{"compound": "Cr3Rh4", "space_group": "I4/mmm, no. 139", "system": "under biaxial strain of +1.5% in the (001) plane", "method": "PET-OMat-S (machine-learned potential)", "volume [A^3/atom]": 13}
{"compound": "MoNi2Ga", "space_group": "P4/mmm, no. 123", "method": "r²SCAN", "volume [A^3/atom]": 12}
{"compound": "Rb2TiBr5", "space_group": "P4/mmm, no. 123", "method": "SevenNet-l3i5 (machine-learned potential)", "volume [A^3/atom]": 39}
{"compound": "Ta3ZrW2C3", "space_group": "P3m1, no. 156", "method": "MACE-MPA-0 (machine-learned potential)", "volume [A^3/atom]": 14}
{"compound": "platinic oxide", "space_group": "Pa-3, no. 205", "method": "r²SCAN", "volume [A^3/atom]": 10}
{"compound": "K2Se5", "space_group": "C2/m", "system": "at 4 GPa", "method": "r²SCAN", "volume [A^3/atom]": 25}
{"compound": "SrSbVO5", "space_group": "P-1, no. 2", "method": "SevenNet-0 (machine-learned potential)", "volume [A^3/atom]": 16}
{"compound": "Fe2Ir2Pd3", "space_group": "R3m, no. 160", "method": "r²SCAN", "remark": "doubtful", "volume [A^3/atom]": 14}
{"compound": "Na2FeRuS6", "space_group": "R-3, no. 148", "method": "GGA-PBEsol", "volume [A^3/atom]": 17}
{"compound": "Cu2HgSnS4", "space_group": "Ama2", "method": "GGA-PBEsol", "volume [A^3/atom]": 21}
{"compound": "ordered CdSn0.5Ge0.5As2", "space_group": "Aem2, no. 39", "method": "GGA-PBEsol", "volume [A^3/atom]": 27}
{"compound": "zinc gallium sulfide", "space_group": "Fd-3m, no. 227", "method": "AM05", "volume [A^3/atom]": 18}
{"compound": "lead metastannate", "space_group": "R-3c, no. 167", "system": "at 6 gigapascals", "method": "GGA-PBEsol", "volume [A^3/atom]": 13, "expt.": "PbSnO3 (Fd-3m) at ambient pressure: volume = 15.39 Å³/atom (diffraction)"}
{"compound": "YHg2Al2", "space_group": "I4/mmm", "method": "HSE", "volume [A^3/atom]": 21}
{"compound": "TaNiCu2", "space_group": "Pmmn, no. 59", "method": "r²SCAN", "volume [A^3/atom]": 13}
{"compound": "TiSn2PtSe8", "space_group": "Cm, no. 8", "method": "r2SCAN+rVV10", "volume [A^3/atom]": 24}